Calculated properties

According to r2SCAN+U+rVV10, monoclinic Cu12Al13SiO27F [No. 6] has a volume of 9.8 Å³/atom.
According to r²SCAN, hexagonal Os2B3 [No. 194] has a volume of 9.6 Å³/atom.
According to r²SCAN, rhombohedral LaHf2TaC2N2 [No. 166] has a volume of 12.9 Å³/atom.
At the r²SCAN level, hexagonal Ti2PSe2 [No. 194] shows a volume of 19.9 Å³/atom.
At the r²SCAN level, tetragonal SnGe2Si [No. 122] shows a volume of 24.6 Å³/atom.
At the r²SCAN level, rhombohedral Li3Rh3Pd2In2 [No. 166] shows a volume of 14.6 Å³/atom.
Experiment gives NiZn (P4/mmm) a volume of 12.19 Å³/atom (diffraction). At the r²SCAN level, beta1-NiZn [P4/mmm] shows a volume of 11.6 Å³/atom.
At the r²SCAN level, RuH [Fm-3m] shows a volume of 7.8 Å³/atom.
At the r²SCAN level, CsAgZrSe2S [Cmcm] shows a volume of 27.4 Å³/atom.
According to r²SCAN, monoclinic TiWMo6Co8Si8 [No. 6] has a volume of 12.0 Å³/atom.
At the r2SCANh level, rhombohedral CuZn6Be6SnS14 [No. 146] shows a volume of 17.7 Å³/atom.
At the r2SCAN+rVV10 level, tetragonal NaHg2InTe4 [No. 121] shows a volume of 36.1 Å³/atom.
At the HSEsol level, rhombohedral MgHgTe2 [No. 160] shows a volume of 33.5 Å³/atom.
At the GGA-PBEsol level, trigonal Ti3Sn2B4 [No. 164] shows a volume of 12.5 Å³/atom.
At the r2SCAN+U level, orthorhombic CaMnFeO4 [No. 62] shows a volume of 10.7 Å³/atom.
At the r²SCAN level, tetragonal ZnGa2GeP4 [No. 82] (spin-unpolarized) shows a volume of 20.1 Å³/atom.
At the r²SCAN level, tetragonal BaBeTe2 [No. 122] shows a volume of 31.5 Å³/atom.
According to HSEsol, tetragonal Cs2NaRhCl4 [No. 123] has a volume of 30.2 Å³/atom.
According to r²SCAN, rhombohedral Ti3Au2N2 [No. 166] has a volume of 12.9 Å³/atom.
According to r²SCAN, Ba4As2Se [Pbam] has a volume of 39.5 Å³/atom.
According to r²SCAN, orthorhombic Zr12CdTlC6Te4 [No. 38] has a volume of 18.3 Å³/atom.
In the lab, SiC (51-layer polytype, R3m) shows a volume of 10.34 Å³/atom (diffraction). According to r²SCAN, orthorhombic SiC [No. 31] has a volume of 10.5 Å³/atom.
At the HSE06+D3 level, orthorhombic LaTiO2N [No. 19] shows a volume of 11.9 Å³/atom.
Experiment gives SiS2 (I-42d) a volume of 21.34 Å³/atom (diffraction). At the r2SCAN+D4 level, monoclinic SiS2 [No. 14] shows a volume of 23.7 Å³/atom.